Y8Ge3Se5 in R-3m, No. 166; PET-OMat-S (machine-learned potential); formation energy -1.55 eV/atom
Ba3AsPO2Se6 in P3m1, No. 156; HSE; formation energy -1.55 eV/atom
Ca5Pd2 in C2/c, No. 15; r2SCAN+D3(BJ)-ATM; formation energy -0.48 eV/atom
In2Si2O7 in Fd-3m; DFT-LDA (remark: doubtful: it includes the strain energy of another functional's geometry); formation energy -2.53 eV/atom
Sc5RhGa4 in P4/mmm, No. 123; HSE (remark: doubtful: it includes the strain energy of another functional's geometry); formation energy -0.76 eV/atom
TiC2O6 in P2_1/c, No. 14; GGA-PBEsol; formation energy -1.93 eV/atom
Ru5AuGa6 in Immm, No. 71; r2SCAN+rVV10+SOC (remark: doubtful: it includes the strain energy of another functional's geometry); formation energy -0.35 eV/atom
Mg4ScZn5 in P4/mmm; PET-OMat-S (machine-learned potential); formation energy -0.15 eV/atom
La2C2O in C2/c, No. 15; SevenNet-l3i5 (machine-learned potential); formation energy -1.34 eV/atom
PbCl3 in Fm-3m, No. 225; GGA-PBEsol; formation energy -0.79 eV/atom
Sc6IrAg5 in Cmmm, No. 65; GGA-PBEsol; formation energy -0.43 eV/atom
Ru7Co3 in P-6m2, No. 187; GAM (remark: doubtful: it includes the strain energy of another functional's geometry); formation energy 0.14 eV/atom
MgPt2In in I4/mmm, No. 139; GGA-PBEsol; formation energy -0.67 eV/atom
CoRuPt2Ni6Al6 in Imm2; HSE; formation energy -0.55 eV/atom
Zn2SnSe3S in Cm, No. 8; HSE; formation energy -0.65 eV/atom
argentic fluoride (AgF2) in Pbcn, No. 60; PET-MAD-S 1.6 (machine-learned potential); formation energy -1.27 eV/atom [observed: AgF2 (Pbca): formation enthalpy = -360.1 kJ/mol (at 298 K, from a thermochemical table)]
Sr2Pb4TeSe5 in C2; mBEEF (remark: doubtful: it includes the strain energy of another functional's geometry); formation energy -1.07 eV/atom
Nb4B2SnS in P-6m2, No. 187; HSE (remark: doubtful: it includes the strain energy of another functional's geometry); formation energy -0.81 eV/atom
Ge3C2 in Imm2, No. 44; GGA-PBEsol; formation energy 0.48 eV/atom
Ti3Ni2AgAl15 in Cm; MACE-MPA-0 (machine-learned potential); formation energy -0.16 eV/atom
Ba6Sr2Mg in Cm, No. 8; r²SCAN; formation energy 0.03 eV/atom
FeIr3Zn2 in Cmmm, No. 65; PET-OMat-S (machine-learned potential); formation energy -0.11 eV/atom
Ti6AlPb in P-3m1; r²SCAN; formation energy -0.21 eV/atom
BaGaSbF in P4/nmm; r²SCAN; formation energy -1.91 eV/atom